DFT results

| Compound | Symmetry | System | measured | Method | Remark | Result |
|---|---|---|---|---|---|---|
| Fe5Ir(131) | Cmmm | - | - | r2SCAN | - | surface energy 2.5 J m⁻² |
| cadmium metatantalate | Pbcn | temperature: 300, mass of: Cd, mass: 65.4 | - | Boltzmann equation in the hybrid HSE06, with Cd's mass set to 65.4 | - | proportion of lattice thermal conductivity due to interband phonon tunnelling at 300 K (Boltzmann transport, HSE06, modified mass for one element) 16.24 %; relative contribution of four-phonon processes to the scattering of heat-carrying modes at 300 K, from the HSE06 Boltzmann transport equation with the atomic mass of one element modified 6.8 %; median mean free path for heat conduction at 300 K from the phonon Boltzmann equation with HSE06 and a modified mass for one element 26.5 nm; a-axis lattice thermal conductivity at 300 K (BTE, HSE06, atomic mass of one element modified) 3.63 W/mK; BTE-calculated LTC along the b axis at 300 K using the HSE06 hybrid functional with one element assigned a different mass 3.19 W/mK; κ_lat,c (300 K, BTE, HSE06, mass substitution on one element) 4.72 W/mK |
| Ti3Pt2Zn | Pmma | - | - | r2SCAN | - | shear modulus G 82 GPa; Young's modulus 212 GPa |
| hafnium silicon telluride | P4/nmm | - | density 8.47 g/cm³ (calculated from lattice parameters) | r2SCAN+rVV10 | - | mass per unit volume 8.35 g/cc; E_hull (compound itself excluded from the hull) -23 meV per atom; cohesive energy 5.48 eV atom⁻¹; total DOS at the Fermi energy 0.21 per eV per atom |
| Y6C3Te2(10-17) | R-3m | - | - | r2SCAN | - | surface energy 1.0 J m⁻² |
| C-type lutetium disilicate | - | temperature: 300 | thermal conductivity 8.7 W/(m K) (polycrystal, 295 K, steady-state thermoreflectance) | r2SCAN | - | lattice thermal conductivity κL in the c direction at 300 K from the phonon BTE with the r2SCAN functional 9.26 W/mK |
| Si2Te(010) | Cmcm | - | - | r2SCAN | - | surface energy 0.1 J m⁻² |
| La5Cu2Au3Al15 | I4mm | - | - | r2SCAN | - | E_f -0.6 eV atom⁻¹ |
| Co5Si2B | I4/mcm | - | - | r2SCAN | - | Ep,mid/Ep,max of the three principal plasma energies 0.55; solar absorptivity of a planar surface 47 %; T_vis (daylight, 10 nm thick film) 25 %; −Re(ε)/Im(ε) at a wavelength of 633 nm 0.00; power reflection coefficient at 633 nm 50 %; reflectance contrast between polarisations at 633 nm 5 points |
| CuTi2O2(PO4)2 | P21/c | - | - | r2SCAN+U | - | shear modulus G 46 GPa; Young's modulus 121 GPa |
| germanium disulphide | I-42d | - | - | strained cells' stresses (r2SCAN) | - | longitudinal elastic constant cl (input to AMSET) 46 GPa |
| Li4Lu2O5 | Cmmm | - | - | r2SCAN | - | incompressibility 118 GPa |
| RhPtZn3Sn2 | P63/mmc | - | - | r2SCAN | - | magnetic moment 0.0 μ_B/atom |
| AgZn2InSe4 | I-42m | temperature: 900, bands: hse06, carriers: electrons, doping: 19 | - | strained cells' stresses (r2SCAN) | - | longitudinal elastic constant cl (input to AMSET) 85 GPa |
| copper(II) metavanadate | P-1 | - | - | r2SCAN, with HSE06's ε∞ | - | low-frequency dielectric constant 11 |
| KPrTe2 | R-3m | - | - | r2SCAN | - | E_f -1.7 eV atom⁻¹ |
| spinel CdCr2O4 | Fd-3m | (100) surface | - | r2SCAN+U | - | valence band maximum below the vacuum level 4.2 eV |
| VNiSi | Pnma | gap: HSE06, wavelength: 193, period: 100, width: 30, height: 150 | - | Meep, on r2SCAN | - | polarization extinction ratio (PER) of the wire grid at 193 nm 23.8 dB; transmittance of the wire-grid polariser at a wavelength of 193 nm 29 % |
| Bi2Sb2Se3 | R-3m | - | - | r2SCAN+D4 | - | magnetic moment 0.0 μ_B/atom |
| Sc2InS4 | C2 | - | - | r2SCAN | - | E_f -1.7 eV atom⁻¹ |
| ScTiN2 | R-3m | - | - | isotropic Eliashberg theory in r2SCAN | - | Tc (iso. Eliashberg, r2SCAN) 1.8 K |
| Ag3Hg2In3Te8 | P-4 | - | - | r2SCAN | - | cell volume per atom 34 Å3/atom |
| Th2NiSi3 | P-6m2 | - | - | r2SCAN | - | E_f -0.8 eV atom⁻¹ |
| CsCl-type IrGa | - | - | - | r2SCAN | - | incompressibility 246 GPa |
| Sc2GeTe | R-3m | - | - | r2SCAN | - | mass per unit volume 5.15 g/cc; E_hull (compound itself excluded from the hull) 20 meV per atom; cohesive energy 4.73 eV atom⁻¹; total DOS at the Fermi energy 0.13 per eV per atom |
| Ti2NbHg | P4/mmm | - | - | r2SCAN | - | maximum magnetic moment on an individual atom 0.85 μB; spontaneous magnetization 0.00 T; absolute spin polarisation at the Fermi level 0.00 %; magnetic energy difference ΔE = E_other − EFM (lowest-energy other order) -18 meV per magnetic atom |
| KAlMo2O8 | P-3m1 | - | density 3.4 g/cm³ (X-ray density) | HSE06 | - | computed smallest direct band-gap energy Eg,dir 5.60 eV; computed band gap in the presence of spin-orbit coupling 5.59 eV; mass per unit volume 3.32 g/cc; E_hull (compound itself excluded from the hull) -22 meV per atom |
| InAl2N3 | Cmc21 | - | - | r2SCANh, of the electrons alone, at long wavelengths | - | double refraction 0.049; refractive index 2.209 |
| Nb2NiSi2 | P4/mbm | - | - | r2SCAN | - | magnetic moment 0.0 μ_B/atom |
| SmMo6S8 | R-3 | (11-20) surface | - | r2SCAN | - | surface energy 0.6 J m⁻² |
| AgInGeS4(100) | I-4 | - | - | r2SCAN+rVV10 | - | surface energy 0.8 J m⁻² |
| Ca6VO8 | Fm-3m | - | - | r2SCAN | the magnetic order is undecided | maximum magnetic moment on an individual atom 0.79 μB; spontaneous magnetization 0.00 T; magnetic energy difference ΔE = E_other − EFM (lowest-energy other order) -1 meV per magnetic atom |